Calculated properties

Task: estimate the PBEsol result for the (110) face of L21 Co₂MnSi (thickness t = 5.9 Å).
Answer: net moment 1.06 μB/atom

Task: estimate the HSE06@PBE result for the (001) face of sodium trifluorozincate [Pnma] (thickness t = 5.4 Å).
Answer: electron affinity 2.85 eV

Q: What does PBEsol give for Ga2NAs [P3m1]?
A: The volume is 16.6 Å³/atom.

Q: What does rev-vdW-DF2 give for Li replacing Ge (Li_Ge) in GeBi₂Se₄ [R3m] (1-in-4 replacement) (remark: doubtful)?
A: The net spin moment of the cell is 0.346 μB and the largest spin moment on one atom is 0.047 μB.

Task: estimate the PBE result for a neutral vacant W site (Va_W) in 2H-tungsten(IV) sulfide [P6₃/mmc] (supercell size: 24 atoms, chemical potential limit: S-rich) (remark: doubtful: it includes the strain energy of another functional's geometry).
Answer: defect formation energy 3.54 eV

Q: What does BLYP give for the (100) face of iridium(IV) oxide [P4₂/mnm] (thickness t = 11.4 Å)?
A: The surface energy is 1.82 J/m2.

Task: estimate the HSE06 result for a sheet of dibismuth triselenide.
Answer: calculated widest gap near the Fermi level 1.479 eV and calculated gap between filled and empty levels 1.479 eV

Q: What does PBEsol give for the (112̄0) face of Hf₅Zr [P6̄m2] (thickness t = 7.9 Å)?
A: The surface energy is 2.00 J/m2.

Task: estimate the HSE06 result for a neutral vacant In site (Va_In) in ordered In₀.₅Ga₀.₅P [P3m1] (36-atom simulation cell) (remark: doubtful).
Answer: calculated widest gap near the Fermi level 0.830 eV, net spin moment of the cell 1 μB and largest spin moment on one atom 0.130 μB
In the lab, undoped In0.5Ga0.5P (alloy, F-43m) shows a band gap of 1.9 eV (295 K).

Task: estimate the rev-vdW-DF2 result for the (100) face of ordered W₀.₆Mo₀.₄ [C2/m] (thickness t = 19.2 Å).
Answer: work function 4.57 eV

Q: What does WC give for the (11-20) surface of Li2TaNbO6 [R-3] (10.4 Å film) (remark: doubtful: the cells may differ in a second way, such as a distortion that only some of them made, so their differences needn't come from the stated change)?
A: The calculated smallest direct gap is 3.176 eV.

Task: estimate the LDA result for a neutral vacant Ga site (Va_Ga) (site 1 of 2) in beta-gallium sesquiselenide [Cc] (supercell size: 30 atoms, chemical potential limit: Se-rich) (remark: doubtful: it includes the strain energy of another functional's geometry).
Answer: defect formation energy 1.65 eV

Task: estimate the PBEsol result for the (112̄0) face of TiNbC₂ [R3̄m] (thickness t = 9.3 Å).
Answer: work function 3.95 eV

Q: What does PET-OMAD-S (machine-learned potential) give for ordered TlIn₀.₅Ga₀.₅Se₂ [I4̄2m]?
A: The volume is 26.3 Å³/atom.

Task: estimate the PBE result for the (112̄0) face of copper thiogallate [P3m1] (thickness t = 7.6 Å).
Answer: electron affinity 4.32 eV

Q: What does r2SCAN give for the (001) face of FeSi-type PtGa (thickness t = 5.0 Å) (remark: doubtful)?
A: The density of states within about 0.2 eV of the Fermi level is 0.429 states/eV per atom.

Q: What does PBE give for the (11-20) surface of MgCdSe2 [P3m1] (8.6 Å film)?
A: The calculated band gap is 2.05 eV.

Task: estimate the rev-vdW-DF2 result for the (100) face of ordered Hf₀.₅Ti₀.₅O₂ [C2/m] (thickness t = 10.0 Å).
Answer: calculated smallest direct gap 2.162 eV

Q: What does r2SCAN give for chalcopyrite CuAlSe2 [I-42d]?
A: The calculated widest gap near the Fermi level is 1.325 eV and the calculated gap between filled and empty levels is 1.325 eV.
Measurements on it find a band gap of 2.71 eV (chalcopyrite).

Task: estimate the HSEsol result for the (112̄0) face of SnPbSTe [R3m] (thickness t = 11.0 Å).
Answer: electron affinity 3.98 eV

Task: estimate the LAK result for dichromium tritelluride [R3̄].
Answer: density of states within about 0.4 eV of the Fermi level 0.231 states/eV per atom, spin polarisation near the Fermi level 72.78 % and largest spin moment on one atom 3.422 μB
In experiments on Cr2Te3 (trigonal, Cr-deficient NiAs-type, P-31c), the ordered moment is 2.6 μB (for Cr, neutron diffraction).

Task: estimate the HSEsol result for the (010) surface of In2GaAsP2 [Cc] (12.3 Å film).
Answer: electron affinity 3.91 eV

Q: What does PBEsol give for the (010) face of ordered W₀.₅Mo₀.₅ [Imma] (thickness t = 4.4 Å)?
A: The surface energy is 3.22 J/m2.

Task: estimate the PBE result for BeZn₅O₆ [P31m].
Answer: mean electron mass 0.21 m_e

Task: estimate the PBE result for the (101̄0) face of TaSiC₂ [P6₃mc] (thickness t = 13.9 Å).
Answer: mean distance to the nearest neighbour 1.935 Å, distance between the film's outermost nuclei 13.22 Å and shortest distance between two atoms 1.811 Å

Q: What does HSE06@PBE give for a sheet of tungsten(VI) sulfide [P4/ncc] (3 monolayers)?
A: The ionization energy is 5.94 eV.

Task: estimate the PBEsol+D3 result for ordered HgTe₀.₅S₀.₅ [P4̄m2].
Answer: volume 28.8 Å³/atom

Task: estimate the PET-MAD-S 1.6 (machine-learned potential) result for the (112̄0) face of ordered Sn₀.₂₅Si₀.₇₅C [P3m1] (thickness t = 6.4 Å).
Answer: surface energy 2.14 J/m2

Task: estimate the LDA result for a neutral B vacancy (site 2 of 2) in GaAl3B2N6 [Cm] (36-atom cell, from the pure elements) (remark: doubtful: it includes the strain energy of another functional's geometry).
Answer: defect formation energy 7.50 eV

Q: What does PET-OMat-S (machine-learned potential) give for a neutral vacant Cr site (Va_Cr) (site 1 of 2) in hexagonal Laves phase TaCr₂ (supercell size: 36 atoms, chemical potential limit: Ta-rich)?
A: The defect formation energy is 2.57 eV.

Task: estimate the MACE-MPA-0 (machine-learned potential) result for Hf substituting for Ti in Sr2TiTaO6 [P4/mmm] (1 in 4).
Answer: substitution energy -0.65 eV

Q: What does PBE+D4 give for BaGa4Se7 [Pc]?
A: The calculated widest gap near the Fermi level is 1.611 eV and the calculated gap between filled and empty levels is 1.611 eV.
Experiment gives BaGa4Se7 (Pc) a band gap of 2.64 eV.